DFT results

When PtNiGeSi in Pm (+1.5% [010] uniaxial strain) is calculated with DFT (PBE), the volume is 14.3 A^3/atom.

When SrAl2ZrO6 in I-42m (at a pressure of 10 GPa) is calculated with rigid-ion Morse (force field), the volume is 9.9 A^3/atom.

When GeSiCSn in P3m1 is calculated with vdW-DF2, the volume is 21.6 A^3/atom.

When CdZnW2O8 in P2 (-2% (001) biaxial strain) is calculated with DFT (PBEsol), the volume is 11.5 A^3/atom.

When Pt2GeSi in P4/mmm (at a pressure of 8 GPa) is calculated with DFT (PBE), the volume is 15.0 A^3/atom.

We ran PET-OMat-S (machine-learned potential) on Pb4Zn2SeTe5 in Pm and found that its volume is 34.5 A^3/atom.

Experimentally, Si2N2O (Cmc21) has a volume of 11.82 Å³/atom (diffraction). We ran PET-OMat-S+D3(BJ) (machine-learned potential) on disilicon dinitride oxide (Si2N2O) in Cmc2_1 and found that its volume is 11.9 A^3/atom.

We ran PET-OMat-S (machine-learned potential) on CaIn2Si2 in P4mm (+1% [001] uniaxial strain) and found that its volume is 28.6 A^3/atom.